Computed values

1. PdRb2F2I2 (Pmm2, orthorhombic): AM05 (remark: doubtful: it includes the strain energy of another functional's geometry) ΔE_f -1.5 eV per atom
2. AlPt3Sc2 (R-3m, rhombohedral): HSE06 hybrid DFT density of states N(E) averaged over approximately E_F ± 0.2 eV 0.379 states/eV per atom
3. Pb2TiF8 (C2/m): HSE06+BSE electron–hole binding energy of the lowest direct excitonic state 1.189 eV, E_X (lowest bright state) 3.285 eV, n at 589 nm including e–h interaction 1.879
4. TlLa2O4F (C2/m, monoclinic): SevenNet-0 (machine-learned potential) ΔE_f -2.7 eV per atom
5. Nb2WTaC4 (Pmm2, orthorhombic): PET-OMat-S (machine-learned potential) (remark: without LO-TO splitting) highest-frequency Γ mode without LO–TO splitting 695 1/cm
6. PtScLiSi (F-43m, cubic), (001)-plane biaxial strain: -2%: r2SCAN meta-GGA E_strain 7.158 meV per atom, average in-plane stress (tensile positive) -3.771 GPa
7. Ga2B6N5P3 (P3m1, trigonal): PET-OMat-S (machine-learned potential) ΔE_f -0.3 eV per atom
8. Zn4S2SeTe (I-42m, tetragonal): DFT (PBEsol) calculated minimum direct band gap 1.250 eV
9. Au5Si (P-62m): MN12-SX calculated bandgap 0.0 eV
10. MoCuO4-III (P-1, triclinic), (010)-plane biaxial strain: -3%: DFT (PBEsol) (remark: not the ground state; doubtful) lowest zone-center optical phonon frequency (negative if imaginary) 111.4 1/cm
11. Zn2BeMgS4 (P3m1, trigonal): LC-ωPBE (remark: without LO-TO splitting) highest-frequency Γ mode without LO–TO splitting 621 1/cm
12. SnCd2GeN4 (I-4, tetragonal): DFT (PBEsol) lowest zone-center optical phonon frequency (negative if imaginary) 105.7 1/cm
13. Mo4RuNb (Cmmm, orthorhombic): HSE06 hybrid DFT ΔE_f 0.0 eV per atom
14. Ga2Te5 (I4/m, tetragonal): r2SCAN meta-GGA ΔE_f -0.3 eV per atom
15. BiPdCe (P63/mmc, hexagonal), at the lattice parameters of CePdSb: PBEsol+SOC total magnetic moment per atom 0.3 Bohr magnetons per atom
16. MgSr4Ba (P4/mmm, tetragonal): r2SCAN meta-GGA lattice parameter a 4.352 Å, c-axis length 16.41 Å, ρ_calc 2.735 g/cm³, mean nearest-neighbour distance 3.983 Å, average distance from Sr to its 13 nearest neighbors 4.252 Å
17. VAgZnO4 (I-4, tetragonal): r2SCAN meta-GGA volume per atom 15 A^3/atom
18. ordered Sn0.1Si0.3Ge0.6 (Cm, monoclinic), P = 2 GPa: r2SCAN meta-GGA (remark: without LO-TO splitting) highest-frequency Γ mode without LO–TO splitting 412 1/cm
19. PdSrO3 (C2/m, monoclinic), (010)-plane biaxial strain: +2%: B3PW91 calculated bandgap 3.3 eV
20. FeAl2Si (P63/mmc): rMS-RPBEl ΔE_f -0.3 eV per atom
21. Ti2MnB2 (Cmmm): DFT (PBEsol) θ_D from the mean sound velocity 786.9 K
22. CdSb2 (P43212, tetragonal): r²SCAN+D3(BJ) (remark: without LO-TO splitting) highest-frequency Γ mode without LO–TO splitting 187 1/cm
23. FePt2Ni (P4/mmm), -1.5% uniaxial strain along [001]: DFT (PBEsol) lowest zone-center optical phonon frequency (negative if imaginary) 108.6 1/cm
24. GaV4GeC2 (P-6m2, hexagonal): PET-OMat-S (machine-learned potential) volume per atom 12 A^3/atom
25. TaNiO4 (I-4m2, tetragonal): DFT (PBEsol) density of states N(E) averaged over approximately E_F ± 0.4 eV 0.281 states/eV per atom, ω_max(Γ) of the simulation cell 884.3 1/cm
26. Li2RbCsS2 (P4mm, tetragonal): r²SCAN+D3(BJ) hole effective mass (harmonic mean over directions) 1.160 m_0
27. rhombohedral TiBaO3, (0001)-plane biaxial strain: +0.8%: rigid-ion Morse (force field) (remark: doubtful) volume per atom 13 A^3/atom [lab value: unstrained TiBaO3 (R3m): volume 12.83 Å³/atom (diffraction)]
28. Bi2Ca2RbCs (P4mm, tetragonal): BLYP lowest zone-center optical phonon frequency (negative if imaginary) 35.39 1/cm
29. AlTe (R-3m, rhombohedral), (0001)-plane biaxial strain: +1.5%: PBEsol on HSE06 bands with spin–orbit coupling mean mobility of electrons over crystal directions at 300 K 87.10 cm2/V·s, mean electron mobility in the plane of strain at 300 K 86.56 cm2/V·s, mobility of electrons along the normal to the strained plane at T = 300 K 88.19 cm2/V·s, Tr(μ_h)/3 at T = 300 K 222.9 cm2/V·s, mean in-plane hole mobility at 300 K (plane of strain) 111.6 cm2/V·s, hole mobility perpendicular to the strained plane at 300 K 445.5 cm2/V·s
30. AlGa2Ir3 (P4/mmm, tetragonal): r2SCAN meta-GGA room-temperature resistivity 11 micro-ohm cm
31. beta-PbO (Pbcm, orthorhombic), ε_biax = +1% in the (100) plane, all other strains zero: HSE12 calculated bandgap 3.3 eV [lab value: unstrained PbO (orthorhombic beta, Pbcm): band gap 2.5 eV]
32. PtLaSi (I41md, tetragonal): PET-OMat-S (machine-learned potential) (remark: without LO-TO splitting) highest-frequency Γ mode without LO–TO splitting 314 1/cm